BaCaSn2O6 (barium calcium tin oxide) [Imm2, orthorhombic] / HSE06 / calculated smallest direct gap 3.404 eV
BaAg2SnS2Se2 [C2, monoclinic], biaxially strained by -1% in the (001) plane / DD-PBE0 / calculated smallest direct gap 1.758 eV
ordered Sn0.25Ge0.75S [Pm, monoclinic], biaxially strained by -1.2% in the (001) plane / GW (G₀W₀@HSE06) / calculated smallest direct gap 1.659 eV; vs expt.: Sn0.25Ge0.75S (Pnma): smallest direct gap = 1.43 eV (nanostructure, diffuse reflectance)
calcium zirconium trioxide (CaZrO3) [R-3, rhombohedral] / r2SCAN+rVV10 / calculated smallest direct gap 5.426 eV
Ag4Zn2Si2Se3S5 [P1, triclinic] / r2SCAN+SOC / calculated smallest direct gap 1.986 eV
InGaAlN3 (indium gallium aluminum nitride) [P3m1, trigonal], +2% [0001] uniaxial strain / r2SCANh / calculated smallest direct gap 1.688 eV
AgHg2GaTe4 (silver mercury gallium telluride) [I-42m, tetragonal], biaxially strained by +2.4% in the (001) plane / HSEsol / calculated smallest direct gap 0.488 eV / energy relative to the unstrained cell 5.261 meV/atom / mean in-plane stress, positive in tension 1.089 GPa
Sr2Sc2O2S3 [C2/m] / HSE06 / calculated smallest direct gap 3.323 eV
ordered Hg0.75Zn0.25S [Amm2, orthorhombic], pressurized to 2 GPa / HSE06 / calculated smallest direct gap 0.948 eV
Si4C3Ge [I-42m, tetragonal], +0.5% [110] uniaxial strain / HSE06 / calculated smallest direct gap 0.782 eV / energy relative to the unstrained cell 0.331 meV/atom / uniaxial stress, positive in tension 1.729 GPa
Ca2MgPAs [Cmc2_1, orthorhombic] / PBEsol / calculated smallest direct gap 1.448 eV
RaAuTeF [P4/nmm, tetragonal] / WC / calculated smallest direct gap 0.347 eV
ScYO3 (scandium yttrium oxide) [R-3, rhombohedral] / evGW0@PBEsol / calculated smallest direct gap 6.722 eV
HgZnSe2 [Cm], at 4 GPa / evGW@r2SCAN / calculated smallest direct gap 1.101 eV
CdZn5S4Se2 [P3m1, trigonal], in the MgZn5S4Se2 lattice / r2SCAN / calculated smallest direct gap 1.403 eV
Zn5SeTe4 [R3m] / HSE06 / calculated smallest direct gap 1.664 eV
Mg2SiTe4 [I-42m, tetragonal] / revM11 / calculated smallest direct gap 7.196 eV
scandium sesquiselenide (Sc2Se3) [Immm, orthorhombic], +0.5% [010] uniaxial strain / PBEsol / calculated smallest direct gap 1.154 eV; vs expt.: unstrained Sc2Se3 (Fddd): band gap = 2.13 eV
Cd3SSe2 [P31m] / r2SCAN0 / calculated smallest direct gap 2.621 eV
RbSe (rubidium selenide) [Immm, orthorhombic] / mBEEF / calculated smallest direct gap 1.934 eV
RbSc2Cl7 (rubidium scandium chloride) [Cmmm, orthorhombic], biaxially strained by -1.5% in the (001) plane / evGW@r2SCAN / calculated smallest direct gap 6.476 eV
aluminum orthoniobate (AlNbO4) [P2/c, monoclinic] / LDA / calculated smallest direct gap 3.164 eV
hexagonal dilithium peroxide [P6_3/mmc, hexagonal], biaxially strained by +1% in the (11-20) plane / HSE06 / calculated smallest direct gap 4.378 eV; vs expt.: unstrained LiO (P63/mmc): optical gap = 3.0 eV (powder, 295 K, UV/Vis diffuse reflectance)
SrCoO6Br [P312, trigonal] / HSE06 / calculated smallest direct gap 3.123 eV
HgHBr [P1, triclinic], in the HgHI lattice / HSE06+D3(BJ) / calculated smallest direct gap 2.580 eV
silver gallium ditelluride (AgGaTe2) [I-42d, tetragonal], biaxially strained by +3% in the (110) plane / DD-r2SCANH / calculated smallest direct gap 1.099 eV; vs expt.: unstrained AgGaTe2 (chalcopyrite, I-42d): band gap = 1.32 eV (direct)
AgAu2PS4 [I-42m, tetragonal] / TPSS / calculated smallest direct gap 0.353 eV
RaS2 (radium sulfide) [C2/c, monoclinic], biaxially strained by -0.8% in the (001) plane / TASK / calculated smallest direct gap 2.525 eV
TeSe2 [C2, monoclinic] / LDA / calculated smallest direct gap 0.584 eV
Tl2HSBr [P2_1/m, monoclinic], -1% [100] uniaxial strain / RS-DDH / calculated smallest direct gap 2.747 eV
AgBiOTe [P4/nmm, tetragonal] / r2SCAN+D4 / calculated smallest direct gap 0.662 eV
C2H3AuClN [P2_1/m, monoclinic] / HSE06+D3(BJ) / calculated smallest direct gap 4.810 eV